Simulation summary

| formula | space group | method | remark | formation energy [eV per atom] | experiment |
|---|---|---|---|---|---|
| Al2NiIr2MnZr2 | P-4m2, #115 | DFT (LDA) | doubtful: it includes the strain energy of another functional's geometry | -0.70 | - |
| YSb2O4Cl | P4/mmm | DFT-PBEsol | - | -2.15 | - |
| L12 FePd3 | Pm-3m | DFT (LDA) | doubtful: it includes the strain energy of another functional's geometry | -0.01 | formation enthalpy -63.99 kJ/mol (high-temperature direct synthesis calorimetry) |
| Mo2SnS5Te | P3m1, #156 | RPA@r2SCAN | - | -0.58 | - |